Q: What does r2SCAN+U give for Fe₃BiLi₂O₈ (P4₃32)?
A: The theoretical smallest valence-to-conduction band separation at the same k-point is 1.73 eV.

Q: What does HSE06 give for tetragonal strontium acetylide (I4/mmm)?
A: The theoretical energy gap is 2.95 eV.

Task: estimate the HSE06 result for GaPb₂Cl₇ (P31m).
Answer: theoretical smallest valence-to-conduction band separation at the same k-point 4.40 eV

Q: What does HSE06 give for double perovskite BiNaCs₂F₆?
A: The theoretical smallest valence-to-conduction band separation at the same k-point is 6.68 eV.

Task: estimate the r2SCAN result for ReCuN₂ (P-6m2).
Answer: V/N 10.7 Å³ per atom

Task: estimate the r2SCAN+U result for FeRaO₃ (C2/m).
Answer: theoretical energy gap 1.79 eV

Q: What does r2SCAN give for chalcopyrite silver gallium diselenide?
A: The V/N is 24.9 Å³ per atom.
Experimentally, AgGaSe2 (I-42d) has a volume of 24.42 Å³/atom (diffraction).

Q: What does r2SCAN give for Ir₂KB₂ (I4/mmm)?
A: The net spin moment is 0.00 μ_B/atom.

Q: What does r2SCAN give for Ca2PbCl6 (Immm)?
A: The electronic contribution to the dielectric constant from r2SCAN is 3.44.

Task: estimate the PBE result for Co₃Th₇ (P6₃mc).
Answer: E_f -0.25 eV atom⁻¹

Q: What does r2SCAN give for AlScGe (Cmcm)?
A: The density ρ is 4.48 g/cm³, the energy relative to the most stable decomposition products is -25 meV/atom, the cohesive energy is 4.47 eV atom⁻¹ and the DOS at the Fermi level is 0.31 per eV per atom.

Q: What does HSE06 give for boric oxide (Fdd2)?
A: The theoretical smallest valence-to-conduction band separation at the same k-point is 8.41 eV.

Task: estimate the HSE06 result for uranyl dibromide (Pnma).
Answer: theoretical smallest valence-to-conduction band separation at the same k-point 2.65 eV

Task: estimate the PBEsol+DMFT at 600 K, paramagnetic result for lithium cobalt orthosilicate (I-42m) (double counting: following, kelvin: 600).
Answer: largest long-time local moment (z component, paramagnetic DMFT) 2.9 Bohr magnetons and largest unscreened (instantaneous) local moment along one axis within DMFT 2.89 Bohr magnetons

Q: What does PBE give for V₄NbHf (R-3m)?
A: The density ρ is 8.35 g/cm³, the energy relative to the most stable decomposition products is 20 meV/atom, the cohesive energy is 5.83 eV atom⁻¹ and the DOS at the Fermi level is 2.18 per eV per atom.

Q: What does r2SCAN+rVV10 give for TcRbCl₅ (C2/c)?
A: The density ρ is 3.08 g/cm³ and the cohesive energy is 3.44 eV atom⁻¹.